Calculations on wurtzite BN (-2.25% biaxial strain parallel to (0001), zero out-of-plane strain) with DFT (PBE) (remark: without LO-TO splitting) yield a highest Γ-point phonon frequency of 1144 1/cm. In the lab, unstrained BN (hexagonal, AA' stacking, P63/mmc) shows a highest zone-centre phonon of 1367 cm⁻¹ (infrared spectroscopy).

Calculations on SrBaZr2O6 (space group Amm2) with DFT (PBE) (remark: without LO-TO splitting) yield a highest Γ-point phonon frequency of 727 1/cm.